First-principles data

trigonal CuTa4Se8 [P-3m1, no. 164] by a learned potential, on a structure that the potential relaxed and DFT didn't → MLIP-relaxed volume (no DFT relaxation) 20.92 Å3/atom, ΔEf with both energy and relaxation from an ML potential instead of DFT -0.891 eV atom⁻¹, MLIP energy above competing phases (MLIP-relaxed structure, no DFT relaxation) 5 meV/atom
WTeO6 [P-3m1] by r2SCAN+U → magnetization M 0.00 μ_B/atom
cubic trizinc divanadate (Zn3V2O8) [P4332, no. 212] by DFT (r2SCAN) → E_form -2.14 eV atom⁻¹
B2AsP [P3m1], (10-12) surface by DFT (r2SCAN) (remark: may be polar) → surface energy 1.88 J/m²
tetragonal beryllium molybdate (BeMoO4) [I-4, no. 82] by G0W0 with the Bethe-Salpeter equation (from r2SCAN) → lowest direct excitonic transition energy from G₀W₀ and the Bethe–Salpeter equation 4.48 eV, calculated exciton binding energy included in the optical gap 2.85 eV
wurtz-stannite Li2CdSnS4 by hybrid DFT (HSE06) → calculated band gap 3.06 eV [measured: band gap 3.26 eV (orthorhombic)]
orthorhombic WMoPt4 [Pmmm, no. 47], (101)-oriented surface by DFT (r2SCAN) → electron work function 5.32 eV
monoclinic Sb5Se5S2 [C2/m, no. 12] by r2SCAN+rVV10 → magnetization M 0.00 μ_B/atom
orthorhombic Y2AlN3 [Pnma, no. 62] by hybrid DFT (HSE06) → calculated band gap 2.12 eV
monoclinic MgSnI4 [P21/m, no. 11] by DFT (r2SCAN) → E_form -0.87 eV atom⁻¹
tetragonal Ca3Mg2Se5 [I-4, no. 82] by r2SCAN+rVV10 → magnetization M 0.00 μ_B/atom
trigonal Y10Al3Th4N12 [P-3m1, no. 164] by DFT (r2SCAN) → G-modulus 89 GPa, Young's modulus 221 GPa
rhombohedral K3H(CO3) [R-3c, no. 167], (01-15)-oriented surface by r2SCAN+rVV10 (remark: may be polar) → surface energy 0.44 J/m²
monoclinic TlTaO4 [P2/c, no. 13] by DFT (r2SCAN) → volumetric mass density 9.68 g/cm3, energy relative to competing phases -27 meV/atom, cohesive energy 5.72 eV atom⁻¹
monoclinic SiPSe [C2, no. 5] by rev-vdW-DF2 → calculated band gap 1.82 eV
zircon thorium orthogermanate by HSEsol → average volume per atom 14.0 Å3/atom [measured: volume 14.24 Å³/atom (diffraction)]
trigonal copper ditelluride (CuTe2) [P-3m1, no. 164] by r2SCAN+rVV10 → E_form -0.01 eV atom⁻¹
triclinic (NH4)6Tl3Mg8RuF27 [P1, no. 1], (001)-oriented surface by DFT (r2SCAN) (remark: may be polar) → surface energy 0.80 J/m²
Ca4SiS2 [Cmcm], (130) surface by DFT (r2SCAN) → ionisation energy 2.94 eV
monoclinic Pd7Se2 [P21/c, no. 14], (10-4)-oriented surface by DFT (r2SCAN) → electron work function 5.00 eV
monoclinic LuThSi2 [C2/c, no. 15], (221)-oriented surface by DFT (r2SCAN) → electron work function 3.52 eV
cubic Ta3RhGe2C [F-43m, no. 216] by DFT (r2SCAN) → magnetization M 0.00 μ_B/atom
trigonal Sc6Hf2WC8 [P-31m, no. 162], compare: mixture by RPBE → GGA-RPBE atomic volume 13.43 Å3/atom, ΔEf (RPBE) -0.498 eV atom⁻¹
cubic Zr7MoN8 [Fm-3m, no. 225] by DFT (r2SCAN) → bulk modulus B 269 GPa